Experiment gives KTiNbO5 (Pnma) a band gap of 3.6 eV (powder). With HSE06+D3, we obtain for KTiNbO5 [Pnma] a computed least direct gap of 4.71 eV and a density of 3.78 g/cm³.
With DFT (r2SCAN), we obtain for Zn2AlSbS2 [Cmc2_1] a bulk modulus of 64 GPa.
Measurements on MnTe (P63/mmc) find a refractive index of 3.26 (at 589 nm). With HSE06 with independent particles, at long wavelengths, we obtain for alpha-MnTe [P63/mmc] (wavelength: 248) a long-wave refractive index by independent particles on HSE06's bands of 3.18 and a long-wave birefringence by independent particles on HSE06's bands of 0.028.
With DFT (r2SCAN), we obtain for Sn17Ge2 [P1] a density of 5.59 g/cm³, an energy above competing phases of 146 meV/atom, a cohesive energy of 3.14 eV/atom and a states at Fermi level of 0.21 per eV per atom.
With DFT (r2SCAN), we obtain for the (010) surface plane of AgCu2AlGeS5 [Cc] a surface energy of 0.44 J/m².
Calculations on MgMnTi2O6 [R3] with r2SCAN+U yield a net magnetic moment of 0.00 μB per atom.
Calculations on AuAlO2 [R-3m] (temperature: 300) with DFT (r2SCAN) yield a lattice thermal conductivity along c at 300 K by the Boltzmann equation in r2SCAN of 35.23 W/(m K).
With DFT (r2SCAN), we obtain for KTlY2Hg2Te6 [Pmmn] a density of 6.43 g/cm³, an energy above competing phases of 28 meV/atom and a cohesive energy of 3.16 eV/atom.
Calculations on Ni2BeSi2 [P-3m1] with DFT (r2SCAN) yield a bulk modulus of 187 GPa.
Calculations on HfS [P6_3/mmc] with DFT (r2SCAN) yield a volume of 17.4 Å³ per atom.
Calculations on CsCu2VTe4 [C2] (temperature: 600, bands: hse06, carriers: holes, doping: 19) with derived from AMSET without the carriers' screening of phonons (r2SCAN's bands fitted to HSE06's, with spin-orbit coupling), and from the phonons' Boltzmann equation (r2SCAN+rVV10) yield a peak figure of merit with holes at 600 K for the lattice scaled from 300 K of 0.77.
Calculations on Sr2Sn2V4WMoO22 [P1] (start: r²SCAN) with GW (G₀W₀@r2SCAN) yield a computed band gap of 4.55 eV.
With DFT (r2SCAN), we obtain for Ba2TaNb4O9 [P4/mmm] a density of 7.54 g/cm³, an energy above competing phases of -8 meV/atom, a cohesive energy of 6.80 eV/atom and a states at Fermi level of 0.14 per eV per atom.
Calculations on TmTa5B12 [P6/mmm] with DFT (r2SCAN) yield a formation energy of -0.74 eV per atom.
In the lab, BaCd2As2 (P-3m1) shows a band gap of 0.73 eV (powder, photoluminescence). With HSEsol, we obtain for BaCd2As2 [I4/mmm] a computed least direct gap of 0.54 eV, a computed band gap with spin-orbit coupling of 0.25 eV, a density of 6.64 g/cm³ and an energy above competing phases of 62 meV/atom.
With DFT (r2SCAN), we obtain for the (001) surface plane of BaGe2O5 [Cmce] a surface energy of 0.36 J/m².
As measured, InSe (rhombohedral, R3m) has a density of 5.53 g/cm³. With r2SCAN+rVV10, we obtain for rock salt InSe a density of 6.50 g/cm³, an energy above competing phases of 98 meV/atom, a cohesive energy of 3.23 eV/atom and a states at Fermi level of 0.50 per eV per atom.
With DFT (r2SCAN), we obtain for the (113) surface plane of Ca3AgSn3 [C2/m] a surface energy of 0.75 J/m².
Calculations on NdCu3Al4O12 [Im-3] with r2SCAN+U, harmonic yield a lowest optical phonon at Γ (negative if imaginary) by r2SCAN+U of 157 cm⁻¹, a highest phonon at Γ without the LO shift by r2SCAN+U of 676 cm⁻¹, a lowest phonon among the waves that double the cell (negative if imaginary) by r2SCAN+U of 119 cm⁻¹, a most imaginary phonon (negative, or 0 if there is none) by r2SCAN+U of 0 cm⁻¹, a top of the phonon spectrum by r2SCAN+U of 719 cm⁻¹ and a mean phonon frequency by r2SCAN+U of 433 cm⁻¹.
Calculations on MgInAlS4 [P2/m] with r2SCAN+rVV10 yield a density of 3.16 g/cm³, an energy above competing phases of 42 meV/atom and a cohesive energy of 4.12 eV/atom.
With DFT (r2SCAN), we obtain for the (131) surface of Ir2Pt6BeSi3 [Cmmm] a surface energy of 2.12 J/m².
With DFT (r2SCAN), we obtain for C14 Laves phase DyMg2 [P63/mmc] a bulk modulus of 45 GPa.
Calculations on TlPbBi2NiNb3O13 [P1] with hybrid DFT (HSE06) yield a computed least direct gap of 2.06 eV.
Calculations on ZrBeP2 [I-42d] with DFT (r2SCAN) yield a net magnetic moment of 0.00 μB per atom.
With hybrid DFT (HSE06), we obtain for AcZnAsO [R-3m] a volume of 20.9 Å³ per atom.
Calculations on TaMnRu2 [Fm-3m] with DFT (r2SCAN) yield a net magnetic moment of 0.00 μB per atom.
Calculations on the (11-1) surface of Sr2AlRhO6 [Cm] with DFT (r2SCAN) yield a surface energy of 1.15 J/m².
Calculations on Ir4Ga5Al6 [R3] with DFT (r2SCAN) yield a density of 9.15 g/cm³ and a cohesive energy of 4.91 eV/atom.
With DFT (r2SCAN), we obtain for Mg2MnIrO6 [R3] a shear modulus of 90 GPa and a Young's modulus of 235 GPa.
With r2SCAN+rVV10, we obtain for In3BO3 [P6_3/m] a net magnetic moment of 0.00 μB per atom.
With Boltzmann equation in PET-MAD, on a structure that the potential relaxed and DFT didn't, we obtain for Rb4ZnSnBi2Te2 [Pccm] (temperature: 300) a share of the lattice thermal conductivity that is tunnelling between modes at 300 K by the Boltzmann equation in a learned potential of 16.66 %, a share of the heat-carrying phonons' scattering that is by four-phonon collisions at 300 K by the Boltzmann equation in a learned potential of 12.6 %, a free path beyond which half of the heat is carried at 300 K by the Boltzmann equation in a learned potential of 12.8 nm, a lattice thermal conductivity along a at 300 K by the Boltzmann equation in a learned potential of 0.47 W/(m K), a lattice thermal conductivity along b at 300 K by the Boltzmann equation in a learned potential of 0.28 W/(m K) and a lattice thermal conductivity along c at 300 K by the Boltzmann equation in a learned potential of 0.75 W/(m K).
Calculations on Sr2MgWO6 [I4/m] with r2SCAN+U yield a density of 6.43 g/cm³ and an energy above competing phases of -55 meV/atom.